Simulation summary

r2SCAN meta-GGA gives orthorhombic lithium aluminum selenide LiAlSe2 in Pna21 a calculated electronic band gap of 3.81 eV. In the lab, LiAlSe2 (Pna21) shows a band gap of 3.6 eV (powder, optical band gap).
HSE06 hybrid DFT predicts that rhombohedral Sc2GeCl2 in R-3m has a calculated electronic band gap of 0.21 eV.